SnSiO<sub>4</sub> in I4<sub>1</sub>/amd, (1 1 0) surface plane, 7.0 Å film | DFT (LDA) | electron affinity: 6.8 eV
ZnMgSe<sub>2</sub>, film, in (11-20) orientation,, about 8 Å thick | DFT-PBEsol | electron affinity: 3.7 eV
NaGe2N3 in Cmc21, (110) surface, 10.1 Å film | DFT-PBE | electron affinity: 2.8 eV
α-CdSO4 in Pmn21, (100) surface, 9.9 Å film | PW91 | electron affinity: 4.9 eV
Li3Sb in P63/mmc, (11-20) surface, 11.4 Å film | DFT-PBE | electron affinity: 3.3 eV [measured: Li3Sb (hexagonal, P63/mmc): electron affinity = 2.9 eV (n-type photocathode)]
SnGeSe4 in P2/m, sheet, 3 layers | r²SCAN+D3(BJ) | electron affinity: 5.8 eV
VLi<sub>2</sub>O<sub>3</sub> in Cc, (0 1 0) surface plane, 8.5 Å film | DFT-r2SCAN | electron affinity: 4.4 eV
LuScO<sub>3</sub>, film, in (001) orientation,, about 12 Å thick (on the ordered crystal's own axes) | revTPSS | electron affinity: 2.0 eV
monoclinic aluminum niobate, (1 0 0) surface plane, 17.4 Å film | DFT-PBE | electron affinity: 4.6 eV
zinc-blende ZnS in F-43m, (110) surface, 3.9 Å film | LAK | electron affinity: 3.0 eV [measured: electron affinity = 3.8 eV ((110) face, photoemission ionisation energy minus band gap)]
rock-salt cesium iodide, (0 0 1) surface plane, 15.3 Å film | DFT-r2SCAN | electron affinity: 1.1 eV [measured: CsI (Pm-3m): electron affinity = 0.1 eV]
Ge in I4/mmm, (101) surface, 10.3 Å film, hydrogen-capped | DFT (LDA) | electron affinity: 4.0 eV